{"compound": "CoCa2TeO6", "space_group": "#14", "system": "transition: Néel", "method": "r2SCAN+U fit to orders, Monte Carlo", "Néel temperature from energy mapping [K]": 10, "observed": "Néel temperature = 10 K (on a powder)"}